First-principles data

Calculations on Ge<sub>4</sub>Se<sub>9</sub> (Pca2<sub>1</sub>, no. 29) with r²SCAN+D4 yield an interlayer slip barrier per unit area of 3.65 meV/Å².

With the study of doping limits (r²SCAN+rVV10, against HSE06's band edges), we obtain for wurtzite CdSe (P63mc) an n-type doping limit below the conduction band minimum of -0.86 eV and an E<sub>F</sub> − E<sub>V</sub> at the p-type doping limit of -0.22 eV.

With DFT (r2SCAN), we obtain for the (110) surface of Cu2CdSnS4 (I-4) a surface energy γ of 0.8 J/m2.

Calculations on the (10-11) surface of HfZr (P-6m2) with DFT (LDA) yield a surface energy γ of 1.9 J/m2.

Calculations on Ag<sub>23</sub>LiO<sub>32</sub>P<sub>8</sub> (I-4, no. 82) with r²SCANh yield a calculated E<sub>gap</sub> of 1.5 eV.

Calculations on a (201) slab of Ni<sub>2</sub>RuSc<sub>8</sub> (C2/m, no. 12) with RPBE (remark: on (201), C next to Sc, H to Ru and Sc) yield a RPBE energy of CH<sub>4</sub> fragments coadsorbed on neighboring sites of -0.40 eV.

With DFT (r2SCAN), we obtain for BaPd2Zn3 (Cmcm) a ρ<sub>calc</sub> of 7.59 g/cm3, an energy above the lowest-energy combination of other phases of -5 meV per atom, a cohesive energy per atom of 2.97 eV/atom and a N(E<sub>F</sub>) of 0.50 per eV per atom.

Calculations on Ba5Nb4O15 (P-3m1) with DFT (r2SCAN) yield a formation energy from the elements of -3.2 eV/atom.

With DFT (r2SCAN), we obtain for AgLa<sub>3</sub>N (Pnma, no. 62) (elements: metals) an E<sub>form</sub> of the lowest-energy stoichiometric antisite pair of 2.14 eV.

With DFT (r2SCAN), we obtain for a (102) slab of Si<sub>4</sub>Zr<sub>5</sub> (P4<sub>1</sub>2<sub>1</sub>2, no. 92) a vacuum work function of 3.8 eV.

With DFT (r2SCAN), we obtain for a (01-12) slab of μ-Fe<sub>7</sub>Mo<sub>6</sub> a vacuum work function of 4.4 eV.

With r²SCAN+rVV10, we obtain for the (211) surface of Ba8As5Cl (I-4) a surface energy γ of 0.7 J/m2.

With r²SCAN+U, we obtain for the neutral manganese vacancy (V<sub>Mn</sub>) in BeF<sub>5</sub>MnNa (P-1, no. 2) (manganese-rich environment) a defect formation energy of 5.0 eV.

With DD-r²SCANH with spin-orbit coupling, we obtain for delafossite CuRhO2 (R-3m) a DD-r2SCANH minimum direct gap minus fundamental gap of 0.64 eV.

With r²SCAN+D4, we obtain for Bi<sub>4</sub>Pt<sub>3</sub>Te<sub>2</sub> (P31m, no. 157) a shear modulus μ of 19 GPa and a Young's modulus of 51 GPa.

Calculations on a (211) slab of ordered V<sub>3</sub>Ge<sub>0.5</sub>Si<sub>0.5</sub> (Pm-3, no. 200) with DFT (PBEsol) yield a surface energy γ of 2.6 J/m2.

Calculations on a (103) slab of Mg<sub>2</sub>SnZr (P4/nmm, no. 129) with DFT (r2SCAN) yield a surface energy γ of 0.8 J/m2.

Calculations on F<sub>2</sub>O<sub>12</sub>Sr<sub>3</sub>Ta<sub>4</sub> (R-3m, no. 166) with hybrid DFT (HSE06) yield a calculated lowest direct bandgap of 5.28 eV, a ρ<sub>calc</sub> of 6.87 g/cm3 and an energy above the lowest-energy combination of other phases of 18 meV per atom.

Calculations on a (100) slab of BBaBiS<sub>4</sub> (C2/m, no. 12) with r²SCAN+rVV10 yield a surface energy γ of 0.3 J/m2.

Calculations on Ga<sub>2</sub>O<sub>6</sub>Sr<sub>3</sub> (P1, no. 1) with r²SCAN0 yield a formation energy from the elements of -2.7 eV/atom.

Calculations on a (0001) slab of Al<sub>2</sub>Mg<sub>2</sub>Ni<sub>7</sub>Pr (R-3m, no. 166) (sites: 2) with RPA, on RPBE's structures yield a RPA adsorption energy of CO of -1.56 eV.

Calculations on 5H-BaO<sub>3</sub>V with DFT (r2SCAN) yield an average volume per atom of 13 Å³ per atom.

With DFT (r2SCAN), we obtain for N<sub>4</sub>Sc<sub>3</sub>Zr (Pm-3m, no. 221) a bulk modulus of 229 GPa.

Calculations on cubic vanadium(III) nitride with DFT (r2SCAN) yield an average volume per atom of 9 Å³ per atom. Experimentally, it has a volume of 8.79 Å³/atom (diffraction).

Calculations on O<sub>7</sub>Sc<sub>2</sub>Ti<sub>2</sub> (Fd-3m, no. 227) with the RPA on two polymorphs (on r²SCAN's orbitals) yield an energy above the other polymorph in the random phase approximation of 46 meV per atom.

With DFT (r2SCAN), we obtain for Cu<sub>7</sub>F<sub>48</sub>RbSb<sub>8</sub> (Fm-3m, no. 225) (spin-unpolarized) an average volume per atom of 17 Å³ per atom.

With r²SCAN+rVV10, we obtain for AuLaTe<sub>2</sub> (Pbcm, no. 57) a shear modulus μ of 21 GPa and a Young's modulus of 54 GPa.

Calculations on a (010) slab of CoMgSi<sub>2</sub> (Cmcm, no. 63) with RPBE yield an E<sub>ads</sub>(N) from RPBE of -0.61 eV.

With DFT (r2SCAN), we obtain for Al<sub>5</sub>Cu<sub>4</sub>Ni (C2/m, no. 12) (remark: −1.87 eV and −1.80 eV on other faces) a fluorine adsorption energy calculated with the r²SCAN functional of -2.088 eV.

With DFT (r2SCAN), we obtain for a (100) slab of BaP<sub>2</sub>Rh<sub>5</sub> (Immm, no. 71) a vacuum work function of 3.8 eV.

With DFT (r2SCAN), we obtain for the (010) surface of Mn9Fe4Ga11 (Cmmm) a surface energy γ of 1.4 J/m2.

Calculations on Al<sub>3</sub>Ca (P6<sub>3</sub>/mmc, no. 194) with DFT (r2SCAN) yield an E<sub>form</sub> of the lowest-energy stoichiometric antisite pair of 2.01 eV.